DFT (PBEsol) gives FeCo2Al4 (space group I4/mmm) a lowest optical-branch frequency at the BZ center (negative for an imaginary mode) of 104.7 cm^-1.
PBEsol+D3(BJ) gives stannite Cu2CdSnS4 (space group I-42m) a lowest optical-branch frequency at the BZ center (negative for an imaginary mode) of 54.72 cm^-1.
BLYP predicts that CaRhSi (space group P4/nmm) has a lowest optical-branch frequency at the BZ center (negative for an imaginary mode) of 140.3 cm^-1.
PET-OMAD-S (machine-learned potential) gives In3CuSb2Te2 (space group P-4m2) (under uniaxial strain of -2% in the [100] direction) a lowest optical-branch frequency at the BZ center (negative for an imaginary mode) of 34.91 cm^-1.
MACE-MPA-0 (machine-learned potential) predicts that Ba2C2Te (space group C2/m) (remark: doubtful: it relaxed to a cell whose proportions differ from the given one's by over 8%) has a lowest optical-branch frequency at the BZ center (negative for an imaginary mode) of 57.68 cm^-1.
PET-MAD-S 1.6 (machine-learned potential) predicts that IrCoGe2 (space group Pmn2_1) (under uniaxial strain of -2% in the [010] direction) has a lowest optical-branch frequency at the BZ center (negative for an imaginary mode) of 87.62 cm^-1.
r2SCAN meta-GGA predicts that Na2SeO4 (space group I-42m) has a lowest optical-branch frequency at the BZ center (negative for an imaginary mode) of 95.99 cm^-1, a relative permittivity εr (electronic contribution, averaged over directions) of 2.074, a polarization-averaged long-wavelength refractive index of 1.440 and a signed birefringence (nε − nω) of 0.004. When Na2SeO4 (Fddd) is measured, the refractive index is 1.506 (powder, at 589 nm, least principal value, grain immersion).
optB88-vdW gives hexagonal-diamond Ge (space group P6_3/mmc) a lowest optical-branch frequency at the BZ center (negative for an imaginary mode) of 48.98 cm^-1.
DFT-LDA gives beta1-AlCu3 a lowest optical-branch frequency at the BZ center (negative for an imaginary mode) of 166.2 cm^-1.
Stillinger-Weber (force field) gives Hg2Cd3Se5 (space group I-4m2) (under uniaxial strain of -2% in the [100] direction) a lowest optical-branch frequency at the BZ center (negative for an imaginary mode) of 43.18 cm^-1.
DFT (PBEsol) predicts that epsilon-SnCu3 (space group Pmmn) (ε_biax = +1.6% in the (001) plane, all other strains zero) has a lowest optical-branch frequency at the BZ center (negative for an imaginary mode) of 88.99 cm^-1.
PET-OMat-S (machine-learned potential) gives kesterite-type ZnCu2GeTe4 (+1% biaxial strain parallel to (110)) a lowest optical-branch frequency at the BZ center (negative for an imaginary mode) of 52.99 cm^-1.
DFT (PBEsol) predicts that In2Ag2MgSr (space group P-3m1) (applied [1-100]–[0001] shear of +4.5%) has a lowest optical-branch frequency at the BZ center (negative for an imaginary mode) of 50.51 cm^-1.
GFN1-xTB (tight binding) predicts that Ge3Si3C2 (space group Pmm2) (at 3 GPa) has a lowest optical-branch frequency at the BZ center (negative for an imaginary mode) of 72.81 cm^-1.
BEEF-vdW predicts that PtSrGe3 (space group I4mm) has a lowest optical-branch frequency at the BZ center (negative for an imaginary mode) of 80.68 cm^-1.
DFT (PBEsol) gives InCuNiNb (space group F-43m) (at the lattice parameters of HfNiCuIn) a lowest optical-branch frequency at the BZ center (negative for an imaginary mode) of 119.3 cm^-1.